CuInTe2 (I-42d): calculated and measured properties

Lattice thermal conductivity at 300 K. Calculations give 8.56 W/(m K) with Boltzmann equation in PET-MAD, on a structure that the potential relaxed and DFT didn't, by the Boltzmann equation in a learned potential. In the lab it is 4.9 W/(m K) (thermal conductivity, chalcopyrite, 300 K), 6.12 W/(m K) (thermal conductivity, polycrystal, 295 K, laser flash), 5.9 W/(m K) (thermal conductivity, 300 K, less the electrons' part, lattice part) and 6.2 W/(m K) (thermal conductivity, 295 K).